[G₀W₀@r2SCAN] monoclinic AgBiO6Ti2 in Cm, No. 8, start: r²SCAN: least direct gap by G0W0 from r2SCAN = 3.63 eV, excess of the least direct gap over the band gap by G0W0 from r2SCAN = 0.17 eV
[DFT-PBEsol] tetragonal AlCSm2Th in P4/mmm, No. 123: mean linear thermal expansion at 300 K in the full quasi-harmonic approximation by PBEsol = 5.1 10⁻⁶/K, share of the other modes' expansion at 300 K that stiffening modes cancel, by PBEsol = 17 %, absolute value of the mean linear thermal expansion at 300 K by PBEsol = 5.0 10⁻⁶/K
[DFT-r2SCAN] tetragonal As2CrFeNa in I-4m2, No. 119: magnetic moment = 0.00 μB per atom
[r2SCAN+D4] (NO2)BrF6 in C2/m: volume = 13.3 Å³ per atom
[DFT-HSE06] hexagonal BiHgSr in P63mc, No. 186: density = 8.25 g/cm³
[DFT-r2SCAN] tetragonal AuKS2 in P4/mbm, No. 127: formation energy = -0.70 eV per atom
[r2SCAN+rVV10] orthorhombic CN2Pb in Pnma, No. 62: magnetic moment = 0.00 μB per atom
[PBE+D3] orthorhombic ISbSe in Pnma, No. 62: theoretical least direct gap = 1.36 eV
[r2SCAN+rVV10] monoclinic BF3Hg2O in Cm, No. 8: formation energy = -1.97 eV per atom
[DFT-r2SCAN] cubic La3Te4 in I-43d, No. 220: theoretical band gap = 0.00 eV
[r2SCAN+rVV10] hexagonal Be3La2Si3Th in P63/mcm, No. 193: mean linear thermal expansion at 300 K in the full quasi-harmonic approximation by r2SCAN = 7.6 10⁻⁶/K, share of the other modes' expansion at 300 K that stiffening modes cancel, by r2SCAN = 0.0 %
[DFT (LDA)] tetragonal Cd2H2La2Sr in I4/mmm, No. 139: magnetic moment = 0.00 μB per atom
[Boltzmann equation in PET-MAD (on a structure that the potential relaxed and DFT didn't)] rhombohedral BiGaTeZn in R3m, No. 160, temperature: 300, grain: 50: free path beyond which half of the heat is carried at 300 K by the Boltzmann equation in a learned potential = 300.0 nm, mean lattice thermal conductivity in grains of 50 nm at 300 K by the Boltzmann equation in a learned potential = 3.6 W/(m K)
[DFT-r2SCAN] orthorhombic AgS2 in Pnnm, No. 58: least plasma energy over polarisations = 4.44 eV, share of sunlight that a flat surface absorbs = 46 %, transmittance of daylight through a film 200 nm thick = 7 %
[r2SCAN, from the Fermi surface] cubic antiperovskite InMn3N: mean plasma frequency = 4.32 eV
[linear response in PBEsol] cubic H3RhY in Pm-3m, No. 221: electron-phonon coupling λ = 0.53
[DFT-r2SCAN] YPd5Be2 in I4/mmm: phonon-limited resistivity at 300 K along the best direction in r2SCAN = 13.84 μΩ cm, ratio of the highest to the lowest resistivity by direction in r2SCAN = 1.18, phonon-limited resistivity at 77 K by Ziman's formula in r2SCAN = 2.09 μΩ cm, rise of the phonon-limited resistivity with temperature at 300 K = 0.39 % per K, Drude lifetime of the electrons at 300 K in r2SCAN = 21.4 fs, plasma energy in r2SCAN = 3.86 eV
[r2SCAN+rVV10] tetragonal BaCdHSb in P4/nmm, No. 129: density = 6.19 g/cm³, cohesive energy = 2.90 eV/atom
[DFT-PBEsol] tetragonal MgPdZn in P4/nmm, No. 129: magnetic moment = 0.00 μB per atom
[r2SCAN+rVV10] InAlSeS2 in Cmc21: magnetic moment = 0.00 μB per atom
[DFT-r2SCAN] cubic As8CaHf7 in Fm-3m, No. 225: magnetic moment = 0.00 μB per atom
[DFT-HSE06] Ce2AsON in P3m1: theoretical least direct gap = 1.07 eV
[an optimally tuned hybrid with spin-orbit coupling] LiBiOI2 in P4/nmm: theoretical band gap = 2.13 eV
[phonons alone in r2SCAN, at 300 K] NaMg2CdIn2 in P4/mmm: mean free path of electrons at 300 K in r2SCAN = 12.8 nm
[r2SCAN+rVV10] tetragonal Na2S4SnSr in I-42m, No. 121: density = 3.17 g/cm³, cohesive energy = 3.85 eV/atom; vs experiment: Na2S4SnSr (trigonal, R3c): density = 3.248 g/cm³ (calculated from X-ray cell)
[DFT-HSE06] LiSiBO4 in I-4: static dielectric constant = 5.9
[DFT-r2SCAN] hexagonal SnTi in P6/mmm, No. 191: largest atomic moment = 0.78 μB, magnetisation = 0.00 T, size of the spin polarisation at Fermi level = 0.0 %, lead of parallel spins over the best other order = -11.3 meV per magnetic atom
[DFT-r2SCAN] tetragonal BaPdSn3 in I4mm, No. 107: phonon-limited resistivity at 300 K along the best direction in r2SCAN = 17.30 μΩ cm, ratio of the highest to the lowest resistivity by direction in r2SCAN = 1.62, phonon-limited resistivity at 77 K by Ziman's formula in r2SCAN = 4.05 μΩ cm, rise of the phonon-limited resistivity with temperature at 300 K in r2SCAN = 0.35 % per K, Drude lifetime of the electrons at 300 K = 11.7 fs, plasma energy in r2SCAN = 4.60 eV
[DFT-r2SCAN] cotunnite HfO2 in Pnma, No. 62: volume = 9.9 Å³ per atom; vs experiment: HfO2 (P21/c): volume = 11.53 Å³/atom (diffraction)
[DFT-HSE06] hexagonal Ge2Sb2Te5 in P-3m1, No. 164: theoretical least direct gap = 0.63 eV; vs experiment: optical gap = 0.5 eV (hexagonal)
[a calculation of effective masses (r2SCAN on HSE06+D3's structure, without spin-orbit coupling)] monoclinic ordered BiSI0.5Br0.5 in P2/c, No. 13: hole mass in the lightest direction = 0.45 mₑ, hole mass in the heaviest direction = 1.77 mₑ, holes' distance to the next band at their edge = 0.17 eV, electrons' least distance to the next band, among the states near their edge = 0.00 eV, holes' least distance to the next band, among the states near their edge = 0.14 eV
[a learned potential, which relaxed it where DFT didn't] Sc2CP in P63/mmc: volume, as a learned potential alone relaxes it = 15.36 Å³ per atom, formation energy, as a learned potential alone relaxes it = -0.947 eV per atom, energy above rivals, as a learned potential alone relaxes it = 165 meV per atom